Task: estimate the PBE+D3(BJ) result for cubic HgLiP (F-43m) (remark: doubtful).
Answer: G_Hill 32.61 GPa, E_Hill 82.71 GPa, single-crystal elastic constant C11 94.94 GPa, single-crystal elastic constant C12 41.74 GPa, single-crystal elastic constant C44 37.36 GPa and Poisson's ratio (Hill) 0.268

Q: What does PET-OMat-S (machine-learned potential) give for orthorhombic GaN4Sc3 (Cmmm)?
A: The G_Hill is 119.2 GPa, the E_Hill is 296.1 GPa, the Poisson's ratio (Hill) is 0.242, the longitudinal wave speed c_L in a polycrystal is 8.500 km s⁻¹, the polycrystalline shear wave velocity is 4.961 km s⁻¹ and the Debye temperature derived from elastic moduli is 732.9 K.

Q: What does SevenNet-0 (machine-learned potential) give for trigonal CoFeNa2O4 (P-3m1)?
A: The G_Hill is 37.29 GPa, the E_Hill is 98.78 GPa, the single-crystal elastic constant C11 is 171.4 GPa, the single-crystal elastic constant C12 is 90.14 GPa, the single-crystal elastic constant C13 is 38.42 GPa and the single-crystal elastic constant C33 is 173.4 GPa.

Task: estimate the SevenNet-0 (machine-learned potential) result for rhombohedral AlC7Hf6 (R-3m).
Answer: G_Hill 136.7 GPa, E_Hill 345.3 GPa, single-crystal elastic constant C11 437.7 GPa, single-crystal elastic constant C12 157.4 GPa, single-crystal elastic constant C13 153.2 GPa and single-crystal elastic constant C33 388.9 GPa

Task: estimate the MACE-MPA-0 (machine-learned potential) result for Cu2InScO4 (P-3m1).
Answer: G_Hill 36.15 GPa, E_Hill 98.79 GPa, single-crystal elastic constant C11 175.5 GPa, single-crystal elastic constant C12 71.13 GPa, single-crystal elastic constant C13 86.01 GPa and single-crystal elastic constant C33 316.1 GPa

Q: What does PET-OMat-S (machine-learned potential) give for Ga6AlAs6Sb (Cm)?
A: The G_Hill is 36.48 GPa, the E_Hill is 90.13 GPa, the Poisson's ratio (Hill) is 0.235, the calculated Vickers hardness (empirical relation) is 5.509 GPa, the longitudinal wave speed c_L in a polycrystal is 4.643 km s⁻¹ and the polycrystalline shear wave velocity is 2.732 km s⁻¹.

Q: What does PET-OMat-S (machine-learned potential) give for Fe3Zn (Pm-3m) (on the lattice of Fe3Ag)?
A: The G_Hill is 35.46 GPa, the E_Hill is 97.68 GPa, the single-crystal elastic constant C11 is 147.8 GPa, the single-crystal elastic constant C12 is 125.2 GPa, the single-crystal elastic constant C44 is 72.45 GPa and the Poisson's ratio (Hill) is 0.377.

Q: What does PET-OMat-S (machine-learned potential) give for orthorhombic PdPt3 (Pmmm)?
A: The G_Hill is 39.79 GPa, the E_Hill is 112.7 GPa, the Poisson's ratio (Hill) is 0.416, the longitudinal wave speed c_L in a polycrystal is 3.870 km s⁻¹, the polycrystalline shear wave velocity is 1.466 km s⁻¹ and the Debye temperature derived from elastic moduli is 198.6 K.

Q: What does PET-OMat-S (machine-learned potential) give for monoclinic Pt2S7SeTi2 (Cm)?
A: The G_Hill is 26.35 GPa and the E_Hill is 66.81 GPa.

Q: What does PBEsol give for trigonal Si5Sn (P3m1)?
A: The G_Hill is 46.46 GPa, the E_Hill is 116.6 GPa, the single-crystal elastic constant C11 is 142.6 GPa, the single-crystal elastic constant C12 is 51.02 GPa, the single-crystal elastic constant C13 is 39.35 GPa and the single-crystal elastic constant C33 is 167.6 GPa.

Q: What does PET-OMat-S+D3(BJ) (machine-learned potential) give for rhombohedral Bi2S3 (R-3m)?
A: The G_Hill is 19.10 GPa, the E_Hill is 48.61 GPa, the single-crystal elastic constant C11 is 83.30 GPa, the single-crystal elastic constant C12 is 26.98 GPa, the single-crystal elastic constant C13 is 21.25 GPa and the single-crystal elastic constant C33 is 39.14 GPa.
Experiment gives Bi2S3 (Pnma) a Young's modulus of 41.5 GPa.

Task: estimate the LDA result for hexagonal TeZn (P6_3mc).
Answer: G_Hill 26.38 GPa, E_Hill 68.40 GPa, single-crystal elastic constant C11 93.93 GPa, single-crystal elastic constant C12 41.54 GPa, single-crystal elastic constant C13 30.27 GPa and single-crystal elastic constant C33 112.3 GPa
When TeZn (F-43m) is measured, the shear modulus is 23.5 GPa and the Young's modulus is 61.3 GPa (bulk sample, nanoindentation).